DFT results

| Compound | Symmetry | System | Theory | Remark | Result | experiment |
|---|---|---|---|---|---|---|
| WVZrC2 | R3m, No. 160 | - | PET-OMat-S (machine-learned potential) | - | formation energy -0.41 eV per atom | - |
| rocksalt KBr | Fm-3m, No. 225 | pressurized to 6 GPa | PBEsol | - | volume per atom 28.2 Å³ per atom | KBr (Fm-3m) at ambient pressure: volume 35.94 Å³/atom (diffraction) |
| PtAu | P4/mmm | - | PBE | - | volume per atom 16.7 Å³ per atom | - |
| AuCs | Pm-3m, No. 221 | - | LDA | - | ν_VRH 0.311; polycrystalline P-wave velocity 2.019 km/s; isotropic aggregate VS 1.058 km/s; Debye characteristic temperature from elastic data 109.5 K | Debye temperature 72 K (CsCl type, from Moessbauer data, at 1 bar, Au-197 Moessbauer) |
| In4P3Sb | I-42m | - | PBEsol | - | Debye characteristic temperature from elastic data 260.9 K | - |
| Nb3Sb | Pm-3n, No. 223 | pressurized to 6 GPa | WC | - | volume per atom 17.4 Å³ per atom | Nb3Sb (Pm-3n) at ambient pressure: volume 18.24 Å³/atom (diffraction) |
| rock-salt SrTe | Fm-3m | - | HSE06@PBE | - | calculated band gap 2.39 eV | smallest direct gap 3.6 eV (optical spectroscopy) |
| CaSi2Ge2 | P-3m1, No. 164 | - | PBE+D3(BJ) | - | volume per atom 20.6 Å³ per atom | - |
| WMoN2 | P-6m2 | - | PET-OMAD-S (machine-learned potential) | - | volume per atom 9.9 Å³ per atom | - |
| HfNbC2 | P-3m1 | - | SevenNet-l3i5 (machine-learned potential) | - | volume per atom 12.6 Å³ per atom | - |
| 2H-Si | - | pressurized to 2 GPa | PBEsol | doubtful: the gap is so narrow that the bands may be inverted | me* 0.26 m0 | Si (phase not stated) at ambient pressure: electron mass 0.19 m_e (lowest value of the anisotropic mass) |
| Pt | Fm-3m, No. 225 | ε_[110] = -0.8%, uniaxial | PBE | - | DOS near EF (about ±0.2 eV) 1.776 states/eV per atom; average Fermi velocity 4.358 10⁵ m/s; isotropically averaged Drude plasma energy 8.880 eV; mean ρ0 × λ over crystal directions 3.481 10⁻¹⁶ Ω m² | unstrained Pt (Fm-3m): plasma energy 5.1 eV |
| CdPd | P4/mmm, No. 123 | - | r²SCAN | - | DOS near EF (about ±0.2 eV) 0.242 states/eV per atom; average Fermi velocity 11.38 10⁵ m/s; shear modulus (VRH average) 41.78 GPa; Hill Young's modulus EH 113.2 GPa; single-crystal elastic constant C11 175.6 GPa; single-crystal elastic constant C12 89.75 GPa | - |
| 3C-GaP | - | -2.4% biaxial strain parallel to (001) | PBEsol | - | density 4.277 g/cm^3; mean nearest-neighbour distance 2.334 Å; shortest center-to-vertex distance in the Ga coordination polyhedron 2.334 Å; maximum first-shell Ga–neighbour separation r_max 2.334 Å; strain perpendicular to the (001) plane 2.068 % | unstrained GaP (cubic -43m, F-43m): density 4130 kg/m³ |
| NaBr | Fm-3m, No. 225 | fixed NaCl cell | PBE | - | me* 0.30 m0 | - |
| ZnO | F-43m, No. 216 | -3% biaxial strain parallel to (111) | LDA | - | calculated lowest direct bandgap 0.623 eV | unstrained ZnO (zinc blende, F-43m): band gap 3.27 eV |
| B2 TiRu | - | - | PBEsol | without LO-TO splitting | ω_max(Γ) 231 cm^-1 | - |
| LiMgAs | F-43m | at 5 GPa | MS2 | - | me* 0.29 m0 | - |
| TaZrSi2 | R-3m, No. 166 | - | PBEsol | - | DOS near EF (about ±0.2 eV) 0.583 states/eV per atom; average Fermi velocity 4.323 10⁵ m/s; shear modulus (VRH average) 58.71 GPa; Hill Young's modulus EH 155.0 GPa; single-crystal elastic constant C11 223.8 GPa; single-crystal elastic constant C12 80.83 GPa | - |
| NbSiC | P4/nmm | - | LAK | doubtful: it includes the strain energy of another functional's geometry | formation energy -0.04 eV per atom | - |
| hcp Ti | - | - | LDA | - | DOS near EF (about ±0.2 eV) 1.086 states/eV per atom; average Fermi velocity 2.475 10⁵ m/s; isotropically averaged Drude plasma energy 3.938 eV; ωp (basal plane) 3.895 eV; ħω_p,c 4.023 eV; mean ρ0 × λ over crystal directions 11.34 10⁻¹⁶ Ω m² | plasma energy 2.52 eV (Drude fit by eye to infrared optical constants) |
| Sn3Se2Te | P-3m1 | - | PET-OMAD-S (machine-learned potential) | - | shear modulus (VRH average) 23.05 GPa; Hill Young's modulus EH 59.32 GPa; single-crystal elastic constant C11 76.11 GPa; single-crystal elastic constant C12 22.47 GPa; single-crystal elastic constant C13 39.50 GPa; single-crystal elastic constant C33 61.81 GPa | - |
| ScSe | Fm-3m, No. 225 | fixed YSe cell | PBEsol | - | mean nearest-neighbour distance 2.845 Å; average distance from the Sc site to its 6 nearest neighbors 2.845 Å | - |
| sphalerite-type CdTe | - | -1% biaxial strain parallel to (110) | PBEsol | - | calculated lowest direct bandgap 0.610 eV | unstrained CdTe (cubic, F-43m): band gap 1.45 eV |